1. ZnSiPAs (010) (space group Cc), 11.6 Å film: AM05 (remark: doubtful: it includes the strain energy of another functional's geometry) surface energy σ 0.81 J/m²
2. Ga2TaScSi2 (100) (space group C2), 6.7 Å film: PET-OMAD-S (machine-learned potential) (remark: doubtful: the cell's symmetry or starting geometry may have kept it from a lower structure) surface energy σ 1.40 J/m²
3. Sc2Ni2Sn (space group P4/mbm), (100) surface, 3.5 Å film: PET-OMat-S (machine-learned potential) surface energy σ 1.39 J/m²
4. baddeleyite (ZrO2), (001) surface plane, 10.6 Å film: DFT-LDA (remark: doubtful: it includes the strain energy of another functional's geometry) surface energy σ 1.82 J/m² [experiment: ZrO2 (monoclinic, P21/c): mean surface energy = 2.9 J/m² (surface enthalpy, hydrated surface, averaged over facets, calorimetry on nanoparticles)]
5. FeB (001) (space group Cmcm), 5.9 Å film: PET-OMat-S (machine-learned potential) surface energy σ 3.03 J/m²
6. fcc Pd (111), 8.9 Å film: PET-OMat-S (machine-learned potential) surface energy σ 1.27 J/m² [experiment: Pd (fcc, Fm-3m): mean surface energy = 2.1 J/m²]
7. BCT-ZnO (100), 11.1 Å film: MACE-MPA-0 (machine-learned potential) surface energy σ 0.57 J/m²
8. BaClBr (100) (space group P4/nmm), 4.9 Å film: PET-OMAD-S (machine-learned potential) surface energy σ 0.14 J/m²
9. Cu2SrO3 (100) (space group Cmmm), 5.9 Å film: r²SCAN (remark: doubtful: it includes the strain energy of another functional's geometry) surface energy σ 1.01 J/m²
10. Al2CoRu (110) (space group Fm-3m), 8.2 Å film: DFT-LDA (remark: doubtful: it includes the strain energy of another functional's geometry) surface energy σ 2.69 J/m²
11. θ-Al2O3 (100) (space group C2/m), 17.4 Å film: SevenNet-0 (machine-learned potential) surface energy σ 0.59 J/m² [experiment: Al2O3 (phase not stated): mean surface energy = 0.905 J/m² (face)]
12. C54 TiGe2 (001) (space group Fddd), 11.0 Å film: GGA-PBE surface energy σ 1.50 J/m²
13. Fe (001) (space group Fm-3m), 6.8 Å film: GGA-PBEsol (remark: doubtful) surface energy σ 3.71 J/m² [experiment: Fe (Im-3m): mean surface energy = 2.475 J/m² (extrapolated to 0 K, from the liquid's surface tension)]
14. CuPt-type AlInP2 (11-20), 4.0 Å film: rVV10 (remark: doubtful: it includes the strain energy of another functional's geometry) surface energy σ 0.71 J/m²
15. HfNb2O6 (001) (space group P4_2/mnm), 4.5 Å film: GGA-PBEsol surface energy σ 1.48 J/m²
16. GaAlNP (space group P3m1), (11-20) surface, 5.2 Å film: DFT-LDA surface energy σ 0.92 J/m²